With PBE+D3(BJ), we obtain for a sheet of PtSSe (two layers, turned 180°, Se over Pt) a binding energy of the two layers of 0.491 J/m². With PBE+D3(BJ), we obtain for a 2D form of TaS2 (two layers, parallel, S over a hollow) a work function of 5.94 eV. Calculations on ordered Ga0.5Al0.5As0.5P0.5 (P-4m2, No. 115) (2 + 2 superlattice) with PBEsol yield a volume of 21.5 Å³/atom. With revPBE, we obtain for Ni3Co3MoW (P-6m2, No. 187) (1 + 1 superlattice) a density of states within about 0.4 eV of the Fermi level of 0.952 states/eV per atom. With PBE+D3, we obtain for a 2D form of InPN2 (two layers, parallel, N over In) a calculated band gap of 0.00 eV. Calculations on a 2D form of HfSTe (two layers, parallel, S over a hollow) with PBE yield a density of states within about 0.2 eV of the Fermi level of 0.315 states/eV per atom. With r²SCAN, we obtain for SnZrS3Te (P1, No. 1) (1 + 1 superlattice) (remark: doubtful) a hole mass (harmonic mean over directions) of 1.485 m_e. Calculations on Al2GaTiSb4 (P-4m2, No. 115) with PBE yield a lattice constant a of 4.392 Å, a lattice constant c of 12.71 Å, a density of 4.458 g/cm³, a mean distance to the nearest neighbour of 2.704 Å and a mean distance from Sb to its 4 nearest neighbours of 2.711 Å. In the lab, SnBaO3 (Pm-3m) shows a volume of 13.87 Å³/atom (diffraction). Calculations on cubic SnBaO3 with MACE-MPA-0 (machine-learned potential) yield a volume of 14.6 Å³/atom. Calculations on HfZrTi2N2 (P21) (2 + 2 superlattice) with PBE yield an energy of formation of -1.22 eV/atom. With r²SCAN, we obtain for SnZrHf2H8 (R-3m, No. 166) (1 + 1 superlattice) a density of 7.671 g/cm³, a mean distance to the nearest neighbour of 2.031 Å, a lattice constant a of 3.291 Å, a lattice constant c of 39.81 Å, a mean distance from Zr to its 8 nearest neighbours of 2.078 Å and a mean distance from Sn to its 8 nearest neighbours of 2.752 Å. With LDA, we obtain for ordered Ta0.5Nb0.5Se0.5S0.5Te (P3m1, No. 156) (1 + 1 superlattice) a calculated band gap of 0.00 eV. With PET-OMat-S (machine-learned potential), we obtain for Ga2AlInN2As2 (P3m1) (2 + 2 superlattice) an energy of formation of -0.04 eV/atom. With r²SCAN, we obtain for Ni2PdCoGe2Si2 (Pmm2, No. 25) (2 + 2 superlattice) a density of 7.877 g/cm³, a mean distance to the nearest neighbour of 2.359 Å, a lattice constant a of 3.285 Å, a lattice constant b of 12.88 Å, a lattice constant c of 4.827 Å and a mean distance from Co to its 12 nearest neighbours of 2.635 Å. Calculations on NaLiTaNbO6 (R3) (1 + 1 superlattice) with PBE yield a hole mass (harmonic mean over directions) of 2.817 m_e. Calculations on TiVCo4Sn2 (P4/mmm) (1 + 1 superlattice) with LDA (VWN) yield a largest spin moment on one atom of 0.903 μB. With PBEsol, we obtain for ordered In0.5Al0.5Sb0.25As0.25P0.5 (Pmm2, No. 25) (3 + 3 superlattice) a density of 4.435 g/cm³, a mean distance to the nearest neighbour of 2.483 Å, a lattice constant a of 4.138 Å, a lattice constant b of 25.11 Å, a lattice constant c of 5.860 Å and a mean distance from As to its 4 nearest neighbours of 2.539 Å. Calculations on RhNiPt3CoFe2 (Pmm2, No. 25) (1 + 1 superlattice) with PBEsol yield a net moment of 1.29 μB/atom. Calculations on Zn2NiPt (Pmmm, No. 47) with PBEsol yield a density of states within about 0.4 eV of the Fermi level of 0.311 states/eV per atom. With PET-OMAD-S+D3(BJ) (machine-learned potential), we obtain for ordered KBr0.25Cl0.25I0.5 (Cm, No. 8) (1 + 1 superlattice) a shear modulus (Hill average) of 7.87 GPa, a Young's modulus (Hill average) of 20.42 GPa and a highest zone-centre vibration of the computed cell of 151.2 cm⁻¹. Calculations on cubic perovskite SrTaO3 (Pm-3m) with PBE (remark: doubtful: it includes the strain energy of another functional's geometry) yield an energy of formation of -2.83 eV/atom. Calculations on ordered Cd0.75Zn0.25S0.5Te0.25Se0.25 (Pm, No. 6) (1 + 1 superlattice) with PBEsol (remark: doubtful: it includes the strain energy of another functional's geometry) yield an energy of formation of -0.55 eV/atom. Calculations on a sheet of InGaSeTe (two layers, turned 180°, Se over In) with HSE06@PBE (remark: doubtful) yield an ionization energy of 5.11 eV. With PBE, we obtain for ordered Sn0.25Ge0.25Si0.5O2 (Pm, No. 6) (1 + 1 superlattice) a mean electron mass of 0.33 m_e. Calculations on a sheet of CuI (two layers, parallel, I over Cu) with PBE+D3(BJ) yield an ionization energy of 4.70 eV. With rev-vdW-DF2, we obtain for ordered SnPbS0.5Se1.5 (Pm, No. 6) (4 + 4 superlattice) a calculated band gap of 0.46 eV. Calculations on HfZnO3 (R-3c, No. 167) with mBJ yield a hole mass (harmonic mean over directions) of 1.988 m_e. Calculations on Ni2Pd2Pt2CoMn (Pmmm, No. 47) (1 + 1 superlattice) with PET-OMat-S (machine-learned potential) yield a shear modulus (Hill average) of 79.36 GPa, a Young's modulus (Hill average) of 205.3 GPa, a Poisson's ratio (Hill average) of 0.293, a longitudinal speed of sound in a polycrystal of 4.622 km/s, a transverse speed of sound in a polycrystal of 2.500 km/s and an elastic Debye temperature of 347.7 K. Calculations on PtKCsC2 (P2/m, No. 10) (1 + 1 superlattice) with PBEsol yield a volume of 26.2 Å³/atom. With revPBE+D3, we obtain for a sheet of SnS2 an ionization energy of 6.66 eV. With LAK, we obtain for NiPtFeMn (R3m, No. 160) (remark: not the ground state) a net moment of 1.90 μB/atom. With r2SCAN+rVV10, we obtain for Cd2Mn2AsPI2 (P3m1, No. 156) (1 + 1 superlattice) a density of states within about 0.4 eV of the Fermi level of 0.277 states/eV per atom, a spin polarisation near the Fermi level of -0.85 % and a largest spin moment on one atom of 4.271 μB.